Simulation summary

[revTPSS] L12 ScRh₃: formation energy from the elements = -0.58 eV/atom; vs observed: formation enthalpy -0.5358 eV/atom (powder, direct synthesis calorimetry)
[rev-vdW-DF2] Mo (space group Im-3m): aggregate shear modulus = 122 GPa, isotropic modulus of elasticity E = 318 GPa, polycrystalline Poisson's ratio ν = 0.304, single-crystal elastic constant C11 = 477 GPa, single-crystal elastic constant C12 = 166 GPa, single-crystal elastic constant C13 = 166 GPa; vs observed: shear modulus 126 GPa (bcc), Young's modulus 324 GPa (wire), Poisson's ratio 0.321 (bcc, 293 K), C11 441 GPa (cubic, single crystal, 298 K, adiabatic), C12 163 GPa (body-centered cubic, quoted earlier experiment)
[rVV10] strontianite (SrCO3) (space group Pnma): lattice parameter along the a axis = 6.013 Å, unit-cell edge length b = 5.144 Å, lattice parameter c = 8.463 Å; vs observed: a = 5.997, b = 5.09, c = 8.358 Å (diffraction, on the paper's own axes)
[r2SCAN+D3] B27 FeB: mean atomic volume = 8.0 A^3/atom; vs observed: volume 8.23 Å³/atom (300 K, diffraction)
[BLYP] CsCuS6 (space group P-1) (remark: it relaxed far from the starting structure): formation energy from the elements = -0.34 eV/atom
[revPBE+D3] WOCl₄ (space group I4) (remark: D3 may have made this false; without LO-TO splitting): ω_max(Γ) = 801 1/cm
[r2SCAN+D3] L12 LuPd₃: lattice parameter along the a axis = 4.024 Å; vs observed: a = 4.036 Å (diffraction)
[PBE+U] NaV2O4 (space group C2/c): compressional wave velocity vp = 5.33 km s⁻¹, transverse elastic wave velocity = 2.80 km s⁻¹, Debye temperature = 344 K